formula; symmetry; system; functional; remark; result; experiment
Hf2N2S; P-3m1, #164; -; DFT (PBEsol); -; average volume per atom 13.9 A^3/atom; -
rutile SnO2; P42/mnm; +2% biaxial strain in the (100) plane, other dimensions held; TM; -; theoretical Eg (direct) 0.665 eV; unstrained SnO2 (P42/mnm): band gap = 3.5 eV (approximate)
Hf3PtSe8; P-3m1, #164; -0.8% biaxial strain in the (0001) plane; r2SCAN+D3(BJ); -; εzz (z normal to the (0001) plane) 0.501 %; -
potassium selenide (K2Se); Pnma, #62; -; r2SCAN meta-GGA; -; average volume per atom 34.1 A^3/atom; K2Se (Fm-3m): volume = 37.69 Å³/atom (diffraction)
FePdPt2; P4/mmm, #123; -0.75% uniaxial strain along [110]; LAK; -; theoretical Eg 0.00 eV; -
GeSi3; P-6m2, #187; -; DFT (PBEsol); -; bulk modulus B 88 GPa; -
Cs2TlCl3; Immm; -; HSE06 hybrid DFT; -; average volume per atom 40.4 A^3/atom; -
Cu6TaTi2; P6/mmm, #191; -; mBEEF; -; average volume per atom 13.0 A^3/atom; -
Sb2Te5; C2/m, #12; -; MACE-MPA-0+D3(BJ) (machine-learned potential); doubtful: it relaxed to a cell whose proportions differ from the given one's by over 8%; bulk modulus B 23 GPa; -
Ge2InO7Y; C2, #5; +1% biaxial strain in the (001) plane; DFT (PBEsol); -; "minimum optical phonon frequency ω_min at the Γ point (imaginary modes negative) 86.44 cm-1; average high-frequency dielectric constant 3.780; long-wavelength refractive index n∞ averaged over polarisation directions 1.944"; -
CdGa4P4Se; R3m, #160; on the lattice of CdGa4As4Se; revTPSS; -; theoretical Eg (direct) 0.771 eV; -
AgInS3Zn; Cm, #8; -; r2SCAN meta-GGA; doubtful; hole conductivity effective mass (directional harmonic mean) 1.079 m_e; -
Rb2SnTe4Zn; I-42m, #121; -; DFT (PBEsol); -; "C13 8.16 GPa; C33 48.37 GPa; C44 7.95 GPa; νH 0.269; longitudinal acoustic velocity (polycrystalline average) 2.460 km/s; aggregate shear-wave velocity VS 1.382 km/s"; -
rubidium hexafluoroiridate(V) (RbIrF6); R-3m, #166; on the lattice of KIrF6; DFT-LDA; -; net magnetization 0.25 Bohr magnetons per atom; -
AsPdSb; Pmn21, #31; +0.8% biaxial strain in the (001) plane; SevenNet-0 (machine-learned potential); doubtful: it relaxed to a cell whose proportions differ from the given one's by over 8%; minimum optical phonon frequency ω_min at the Γ point (imaginary modes negative) 31.67 cm-1; -
Cd2Hg2SSe3; Pm; -; DFT (PBEsol); -; "Hill-averaged shear modulus GH 14.48 GPa; VRH-averaged elastic modulus E 39.82 GPa; ω_max(Γ) of the simulation cell 263.9 cm-1; energy of mixing ΔE_mix (reference states: Cd4SSe3 and Hg4SSe3, both in space group Pm) 4.237 meV atom⁻¹; νH 0.375; longitudinal acoustic velocity (polycrystalline average) 3.281 km/s"; -
Ba2BrH2I; P4mm, #99; -; PET-MAD-S 1.6+D3(BJ) (machine-learned potential); -; average volume per atom 26.9 A^3/atom; -
NbAu2Ag; P4/mmm; -; DFT (PBEsol); -; θD from elastic constants 239.0 K; -
Au8NiPt; P4/m, #83; -; rSCAN; doubtful: it includes the strain energy of another functional's geometry; formation enthalpy 0.05 eV/atom; -
Al3AsGa5Sb7; Pm, #6; -; PET-OMAD-S (machine-learned potential); -; average volume per atom 28.0 A^3/atom; -
BTaTe; R-3m, #166; -; HSE06+D3(BJ); -; average volume per atom 15.6 A^3/atom; -
Hf2S3Se5Zr2; P3m1, #156; +3% biaxial strain in the (0001) plane; rev-vdW-DF2; -; average volume per atom 25.0 A^3/atom; -
CdI2-type palladium ditelluride; -; -2% uniaxial strain along [11-20]; SevenNet-l3i5 (machine-learned potential); -; "strain energy per atom 1.326 meV atom⁻¹; longitudinal stress in uniaxial tension (+) or compression (−) -0.821 GPa"; -
AuNi7; Fm-3m, #225; -; optB88-vdW; -; net magnetization 0.49 Bohr magnetons per atom; -